DFT results

Task: estimate the PBE+D3(BJ) result for MgTe (space group Fm-3m).
Answer: volume 25.3 Å³ per atom
As measured, MgTe (P63mc) has a volume of 33.00 Å³/atom (diffraction).

Q: What does GFN1-xTB (tight binding) give for CuAu-ordered Ga₀.₅Al₀.₅As (space group P-4m2)?
A: The volume is 22.8 Å³ per atom.

Q: What does GGA-PBE give for InAlSb2 (space group Pmn21) (+1.5% biaxial strain in the (100) plane)?
A: The computed band gap is 0.00 eV.

Task: estimate the GGA-PBE result for CoFeC₂ (space group Pmc2₁).
Answer: volume 8.2 Å³ per atom